First-principles data

BaCu4O5 (No. 83) was studied in r2SCAN, where its volume equals 14.8 Å³/atom.

Within r2SCAN, ScCo2Sn (No. 139) is found to have a volume of 14.8 Å³/atom. In experiments on ScCo2Sn (Fm-3m), the volume is 14.81 Å³/atom (diffraction).